Simulation summary

Calculations on ordered Hf1.5Zr0.5InC in #156 with PBEsol yield a cell volume per atom of 17.4 A^3/atom. Calculations on In2PbFeCl6 in R-3 (-1.6% uniaxial strain along [11-20]) with PBEsol yield a cell volume per atom of 26.9 A^3/atom. Calculations on V2Bi5O12 in #12 (NSP calculation) with r2SCAN yield a cell volume per atom of 14.0 A^3/atom. Calculations on W2Fe6SiGe3 in I4mm (+2.4% biaxial strain in the (001) plane) with r2SCAN yield a cell volume per atom of 12.1 A^3/atom. Calculations on B19 MoPt (biaxial ε_∥ = +3%, (001) plane) with PET-MAD-S 1.6 (machine-learned potential) yield a cell volume per atom of 15.7 A^3/atom. Calculations on Nb2GaC MAX phase in P63/mmc with PET-OMat-S (machine-learned potential) yield a cell volume per atom of 14.8 A^3/atom. Calculations on Y3NiZn2Al3 in #189 with vdW-DF3-opt1 yield a cell volume per atom of 19.0 A^3/atom. When V2O5 (Pmmn) is measured, the volume is 12.65 Å³/atom (diffraction). Calculations on beta-V2O5 in #11 with PET-OMAD-S+D3(BJ) (machine-learned potential) yield a cell volume per atom of 10.9 A^3/atom.